{"compound": "HfSi2Ta", "space_group": "Pmm2", "system": "2.5 GPa", "method": "r2SCAN", "lattice constant a [Å]": 4.669, "lattice constant b [Å]": 7.525, "lattice constant c [Å]": 7.367, "density [g/cm³]": 10.67, "mean distance to the nearest neighbour [Å]": 2.608, "mean distance from the Hf site to its first shell of neighbours [Å]": 2.822}
{"compound": "Hf2Si", "space_group": "R-3m", "expt.": "Hf2Si (tetragonal, I4/mcm): density = 11.7 g/cm³ (calculated from lattice constants)", "method": "PBE", "density [g/cm³]": 10.16, "mean distance to the nearest neighbour [Å]": 2.604, "lattice constant a [Å]": 3.749, "lattice constant c [Å]": 15.50, "mean distance from the Hf site to its 3 nearest neighbours [Å]": 2.604}
{"compound": "CoFe3Ni8", "space_group": "P2/m", "system": "-1.5% equibiaxial strain in (010)", "method": "MACE-MPA-0 (machine-learned potential)", "energy relative to the unstrained cell [meV/atom]": 4.730, "mean in-plane stress, positive in tension [GPa]": -4.688}
{"compound": "ZnCdSn4O6", "space_group": "Cm", "system": "-0.75% biaxial strain in the (010) plane", "method": "PBE", "hole mass (harmonic mean over directions) [m_e]": 1.525, "energy relative to the unstrained cell [meV/atom]": 0.792, "mean in-plane stress, positive in tension [GPa]": -0.831}
{"compound": "LaLuO6Y2", "space_group": "P3m1", "system": "-0.75% equibiaxial strain in (0001)", "method": "PBE", "strain normal to the (0001) plane [%]": 0.856}
{"compound": "Pb8S2Se3Te3", "space_group": "Pmm2", "system": "under uniaxial strain of +2% in the [001] direction", "method": "PBE", "energy relative to the unstrained cell [meV/atom]": 1.451, "uniaxial stress, positive in tension [GPa]": 0.650}
{"compound": "ordered Ge0.25Si0.75", "space_group": "Cm", "method": "RPBE", "mean electron mass [electron masses]": 0.26}
{"compound": "ScB5N6", "space_group": "P-62m", "method": "LDA", "theoretical smallest direct gap [eV]": 2.341}
{"compound": "HgO14P4V2", "space_group": "P-1", "system": "-3% equibiaxial strain in (010)", "expt.": "unstrained HgO14P4V2 (P-1): volume = 12.29 Å³/atom (diffraction)", "method": "r2SCAN", "volume [Å³ per atom]": 11.8}
{"compound": "LuO3Sc", "space_group": "P3m1", "method": "r2SCAN", "theoretical band gap [eV]": 4.05}
{"compound": "AlAs5Ga6P2", "space_group": "R3m", "system": "under uniaxial strain of -1% in the [0001] direction", "method": "LDA", "hole mass (harmonic mean over directions) [m_e]": 0.131}
{"compound": "ordered In0.5Sc0.5N", "space_group": "P3m1", "method": "rev-vdW-DF2", "volume [Å³ per atom]": 15.2}
{"compound": "CoFe2MnNi8", "space_group": "Pmm2", "system": "-0.8% equibiaxial strain in (010)", "method": "MEAM (force field)", "volume [Å³ per atom]": 11.2}
{"compound": "C2Cs2Pt", "space_group": "P-3m1", "method": "PBEsol", "lowest optical phonon at the zone centre (negative if imaginary) [cm⁻¹]": 27.13}
{"compound": "Co2Fe2Pt", "space_group": "I4mm", "system": "at the lattice parameters of Fe2Co2Ni", "method": "rSCAN", "net moment [μB per atom]": 1.72}
{"compound": "GaN4ScY2", "space_group": "P4mm", "system": "at the lattice parameters of Y2ScInN4", "method": "PBEsol", "mean electron mass [electron masses]": 0.22}
{"compound": "3C-SiC", "space_group": "F-43m", "system": "+3% uniaxial strain along [110]", "expt.": "unstrained SiC (F-43m): volume = 10.35 Å³/atom (diffraction)", "method": "GFN1-xTB (tight binding)", "volume [Å³ per atom]": 11.5}
{"compound": "SnSi7C8", "space_group": "Pm", "method": "GFN1-xTB (tight binding)", "hole mass (harmonic mean over directions) [m_e]": 1.123, "shear modulus (Hill average) [GPa]": 125.2, "Young's modulus (Hill average) [GPa]": 310.1, "Poisson's ratio (Hill average)": 0.239, "Vickers hardness (empirical estimate) [GPa]": 18.90}
{"compound": "Cd3BiNAs2", "space_group": "P-6m2", "system": "at 1.5 GPa", "method": "PBE", "density of states within about 0.2 eV of the Fermi level [states/eV per atom]": 0.271}
{"compound": "AlB5N6", "space_group": "R32", "system": "(0001) in-plane biaxial strain of +2%, no out-of-plane cell relaxation", "method": "revPBE+D3(BJ)", "theoretical band gap [eV]": 3.63}
{"compound": "AsCl2CsSr2", "space_group": "P-6m2", "method": "HSE06@PBE", "theoretical smallest direct gap [eV]": 1.169}
{"compound": "CdS", "space_group": "P63/mmc", "system": "+2% uniaxial strain along [11-20]", "expt.": "unstrained CdS (wurtzite, P63mc): band gap = 2.45 eV", "method": "GW (G0W0 from PBE)", "theoretical smallest direct gap [eV]": 1.382}
{"compound": "Al3Ga2PAs4", "space_group": "R3m", "method": "GFN1-xTB (tight binding)", "lowest optical phonon at the zone centre (negative if imaginary) [cm⁻¹]": 39.77}
{"compound": "ordered SnS1.75Se0.25", "space_group": "P3m1", "method": "PET-OMat-S+D3(BJ) (machine-learned potential)", "volume [Å³ per atom]": 23.1}